[GW (G0W0 from PBE)] villiaumite (NaF): calculated minimum direct band gap = 10.56 eV [expt.: band gap 11.5 eV]
[AM05] Sr2PdO3 (Immm, #71) (remark: doubtful: the gap is so narrow that the bands may be crossed or inverted): calculated minimum direct band gap = 0.474 eV
[GW (G0W0 from PBE)] wurtzite GaN (P6_3mc, #186), -2.25% biaxial strain in the (0001) plane: calculated minimum direct band gap = 3.227 eV [expt.: unstrained GaN (P63mc): band gap 3.5 eV (bulk)]
[HSE06] ordered In0.5Al0.5P (P-4m2, #115): calculated minimum direct band gap = 2.541 eV [expt.: In0.5Al0.5P (zincblende random alloy, F-43m): smallest direct gap 2.6 eV (film, low-temperature optical absorption)]
[HSE06] wurtzite SiGe (P63mc): calculated minimum direct band gap = 1.140 eV
[HSE06@PBE] rock-salt SrTe (Fm-3m, #225), +0.8% biaxial strain in the (001) plane: calculated minimum direct band gap = 3.248 eV [expt.: unstrained SrTe (Fm-3m): smallest direct gap 3.6 eV (optical spectroscopy)]
[HSE06@PBE] InAlPAs (P3m1, #156), -1.2% biaxial strain in the (0001) plane: calculated minimum direct band gap = 2.004 eV
[HSE06@PBE] Li3As (P6_3/mmc, #194): calculated minimum direct band gap = 2.572 eV
[HSE06@PBE] InBN2 (P-4m2, #115), -0.5% biaxial strain in the (110) plane: calculated minimum direct band gap = 2.021 eV
[PBE] BN (F-43m): calculated minimum direct band gap = 8.854 eV [expt.: BN (hexagonal (h-BN), P63/mmc): smallest direct gap 6.4 eV (film, 300 K, photocurrent spectroscopy)]
[PW91] rhombohedral BaTiO3: calculated minimum direct band gap = 2.959 eV [expt.: BaTiO3 (tetragonal, P4mm): smallest direct gap 3.05 eV (single crystal, 298 K, from k^2 extrapolation, optical absorption edge)]
[HSE06] LiH (Fm-3m), at 20 GPa: calculated minimum direct band gap = 3.756 eV
[B3LYP] SnSi5 (I-4m2, #119), -1.5% biaxial strain in the (001) plane: calculated minimum direct band gap = 1.656 eV
[TASK] LiC (Immm), at 4 GPa: calculated minimum direct band gap = 4.334 eV
[r²SCAN] RbO3F (R3m, #160): calculated minimum direct band gap = 2.708 eV
[GW (G0W0 from PBE)] rock-salt CsH (Fm-3m): calculated minimum direct band gap = 4.197 eV [expt.: band gap 4.4 eV (at zero pressure)]
[HSE06@PBE] antifluorite Li2Se, +0.5% biaxial strain in the (001) plane: calculated minimum direct band gap = 4.367 eV
[HSE06] half-Heusler TiRhSb (F-43m, #216): calculated minimum direct band gap = 2.454 eV
[HSEsol] ordered ZnS0.5Te0.5 (P-4m2, #115): calculated minimum direct band gap = 1.802 eV
[PBE] rutile GeO2: calculated minimum direct band gap = 1.612 eV [expt.: band gap 4.68 eV (rutile, 10 K, optical absorption)]
[GLLB-SC] rock-salt CaS, +1.2% uniaxial strain along [001]: calculated minimum direct band gap = 5.338 eV [expt.: unstrained CaS (NaCl type, Fm-3m): smallest direct gap 5.34 eV (single crystal, 2 K, direct gap at X point)]
[GW (G0W0 from PBE)] AlBNP (P3m1, #156): calculated minimum direct band gap = 2.362 eV
[PBEsol] Cd2MgS3 (P3m1, #156): calculated minimum direct band gap = 1.498 eV
[PBE0] defect chalcopyrite CdGa2Se4 (I-4): calculated minimum direct band gap = 3.077 eV [expt.: smallest direct gap 2.41 eV (direct, optical absorption)]